First-principles data

PET-OMAD-S (machine-learned potential) gives Sc4Bi3Sb in Pm-3m a bulk modulus of 63 GPa.

rev-vdW-DF2 predicts that 2H graphite (C) (at 2 GPa) has a bulk modulus of 179 GPa. In experiments on C (graphite, P63/mmc) at ambient pressure, the bulk modulus is 34 GPa (crystalline graphite).

r2SCAN gives Nb2RuCu in I4/mmm a bulk modulus of 211 GPa.

PBEsol gives B1 BaS (at 4 GPa) a bulk modulus of 64 GPa. Experimentally, BaS (Fm-3m) has a bulk modulus of 55.1 GPa (high-pressure X-ray diffraction).

PBEsol predicts that TiCuAl2 in P-6m2 has a bulk modulus of 118 GPa.

PBEsol gives BaSrTe2 in P4/mmm a bulk modulus of 34 GPa.

PET-OMAD-S (machine-learned potential) gives Ga4SbP3 in P-43m a bulk modulus of 69 GPa.

PBEsol predicts that ZrHfC2 in P4/mmm has a bulk modulus of 246 GPa.